First-principles data

## K3SbS4 in Cmc21
HSEsol results
lattice parameter a: 10.621 Å
unit-cell parameter b: 11.283 Å
c: 7.650 Å
measured: a = 10.712, b = 11.289, c = 7.705 Å (diffraction, on the paper's own axes)

## half-Heusler LiZnP
revPBE results
atomic volume: 16 Å3/atom
measured: volume = 16.08 Å³/atom (diffraction)

## spinel ZnCr2Se4
r2SCAN-L results
lattice parameter a: 10.548 Å
measured: a = 10.44 Å (spinel)

## MgZn2-type GdRu2
r2SCAN results
E_f: -0.3 eV/atom
measured: formation enthalpy = -65.1 kJ/mol (powder, direct synthesis calorimetry)

## Ba1 Nd2 O10 Ti3 in P21/m
PBE0 results
remark: it relaxed far from the starting structure
atomic volume: 13 Å3/atom
measured: volume = 12.99 Å³/atom (diffraction)

## Cl3 Zr1 in P63/mcm
PBE results
E_f: -1.8 eV/atom
measured: Cl3 Zr1 (phase not stated): formation enthalpy = -179 kcal/mol, or -1.94 eV/atom (single crystal, 298.15 K)

## cotunnite (PbCl2)
B3LYP results
calculated bandgap energy: 5.0 eV
measured: band gap = 4.86 eV (probably a direct gap, at an unstated temperature, from optical spectra, on microcrystals embedded in NaCl)

## chalcopyrite CdSiAs2
MS2 results
atomic volume: 23 Å3/atom

## rock salt PbSe
AM05 results
compression modulus: 52 GPa
measured: bulk modulus = 50 GPa

## A15 V3Sn
HSE06 results
lattice parameter a: 5.090 Å
measured: a = 4.94 Å (powder)

## LiCrGe2O6 in P21/c
r2SCAN+rVV10 results
local spin moment on Cr: 2.35 Bohr magnetons
measured: ordered moment = 2.33 μB (monoclinic pyroxene, low-temperature, powder, for Cr, neutron diffraction)

## beta-brass (CuZn)
OFR2 results
shear modulus of a randomly oriented polycrystal: 36.7 GPa
Young's modulus of a randomly oriented polycrystal: 101 GPa
Poisson coefficient ν in the isotropic approximation: 0.380
elastic tensor component C11: 148 GPa
elastic tensor component C12: 137 GPa
elastic tensor component C13: 137 GPa
measured: shear modulus = 36.9 GPa (298 K, Hill average of single-crystal elastic constants, ultrasonic), Poisson's ratio = 0.356 (298 K, adiabatic, Hill average of single-crystal elastic constants, ultrasonic), C11 = 129.1 GPa (experiment), C12 = 110 GPa (B2, single crystal, 298 K); CuZn (bcc): Young's modulus = 98.067 GPa (polycrystal)